At the PET-MAD-S 1.6 (machine-learned potential) level, cubic antiperovskite Ca3PbO (remark: without LO-TO splitting) shows a highest Γ-point phonon frequency of 289 cm⁻¹.

According to PBEsol, GeTiO4 in P-4m2 has a lowest optical-branch frequency at the BZ center (negative for an imaginary mode) of 135.4 cm⁻¹ and a mean electronic dielectric constant ε∞ of 6.417.

At the PBE+D3(BJ) level, TaPtSe4 in P2/m (at p = 3 GPa) shows a cell volume per atom of 20.4 Å3/atom.

At the LAK level, MnSe2O6 in P2_1/c (uniaxially strained by +1.5% along [001]) shows a net spin moment of 0.33 μB/atom.

When BN (F-43m) is measured, the volume is 5.91 Å³/atom (diffraction). At the revPBE+D3(BJ) level, w-boron nitride shows a cell volume per atom of 5.8 Å3/atom.

According to r²SCAN, SnWO5 in Pm (biaxial ε∥ = +0.8%, (001) plane) has a hole eff. mass (directional harmonic avg.) of 2.100 m₀, an elastic strain energy of 1.448 meV atom⁻¹ and a half-trace of the in-plane stress tensor (compression negative) of 2.101 GPa.

At the HSE03 level, Ba2TiZrO6 in P4/mmm (at p = 6 GPa) shows a calculated lowest direct bandgap of 3.184 eV.

According to MACE-MPA-0 (machine-learned potential), Sr2PtO2S2 in Imm2 (uniaxially strained by +1% along [001]) has an elastic strain energy of 0.560 meV atom⁻¹ and a uniaxial stress (tension positive) of 0.871 GPa.